Simulation summary

When perovskite samarium scandate is calculated with BEEF-vdW, the elastic constant C33 is 271 GPa, the elastic constant C44 is 81.8 GPa and the elastic constant C66 is 98.9 GPa.
We ran LAK on hcp technetium [No. 194] and found that its lattice constant a is 2.767 Å and its lattice constant c is 4.440 Å. Experimentally, Tc (P63/mmc) has a = 2.74 Å (hex).
When orthorhombic silicon diselenide is calculated with rev-vdW-DF2, the formation energy is -0.37 eV/atom. Measurements on it find a formation enthalpy of -180 kJ/mol (298 K, thermochemical tables).
When cubic potassium cobalt trifluoride (on the r2SCAN+rVV10 structure) is calculated with PBEsol+U (remark: on the structure from r²SCAN+rVV10, of the electrons alone, at long wavelengths), the refractive index is 1.60 and the birefringence is 0.000. Experimentally, it has a refractive index of 1.468 (powder, at 589 nm, grain immersion).
When cubic cadmium telluride is calculated with r2SCAN0, the calculated least direct gap is 2.44 eV. Experimentally, it has a band gap of 1.5 eV (sphalerite, at Γ).
When DyVO4 [I41/amd] is calculated with revPBE, the formation energy is -2.91 eV/atom.
When La4Ni3O10 [Cmce] is calculated with PBE+U, the spin moment of Ni is 1.52 μB.
We ran r2SCANh on Ca$_{4}$GdO(BO$_{3}$)$_{3}$ (gadolinium calcium oxyborate) [No. 8] and found that its lattice constant a is 8.065 Å, its lattice constant b is 15.976 Å, its lattice constant c is 3.550 Å and its cell angle β is 101.32 degrees. In experiments on Ca4GdO(BO3)3 (Cm), a = 8.105, b = 16.032, c = 3.56 Å (295 K, powder XRD, on the paper's own axes).